Simulation summary

As measured, unstrained Na2Se (Fm-3m) has a volume of 26.31 Å³/atom (diffraction). When antifluorite Na2Se (-1% uniaxial strain along [001]) is calculated with LDA, the volume is 24 Å³/atom.

We ran PET-OMat-S (machine-learned potential) on Si7C (P-43m) (-0.8% biaxial strain in the (111) plane) and found that its volume is 17 Å³/atom.

When ZnIn2S4 (P63mc) is measured, the volume is 22.63 Å³/atom (diffraction). We ran PBE+D3(BJ) on ZnIn2S4 (P63mc) and found that its volume is 23 Å³/atom.

As measured, unstrained C (Fd-3m) has a volume of 5.67 Å³/atom (diffraction). We ran SCC-DFTB (tight binding) on C (Ia-3) (+2.4% biaxial strain in the (110) plane) and found that its volume is 6 Å³/atom.

We ran PBEsol on Ga3As2Sb (I-4m2) and found that its volume is 25 Å³/atom.

We ran PBE on CaLa4CdSe8 (I-4) and found that its volume is 27 Å³/atom.

As measured, ZnS (P63mc) has a volume of 19.81 Å³/atom (diffraction). When wurtzite ZnS is calculated with revPBE, the volume is 21 Å³/atom.

When AlB5N5As (Cm) is calculated with GFN1-xTB (tight binding), the volume is 12 Å³/atom.

When MnCoPt4Al2 (R-3m) (at 15 GPa) is calculated with PET-OMat-S (machine-learned potential), the volume is 13 Å³/atom.

When CrSnO3 (R3) is calculated with PET-OMat-S (machine-learned potential) (remark: not the ground state), the volume is 12 Å³/atom.

When Pt3Zn3In2 (Pmm2) is calculated with PBE, the volume is 17 Å³/atom.

When MnFePtNi (Pmmm) is calculated with PBE, the volume is 13 Å³/atom.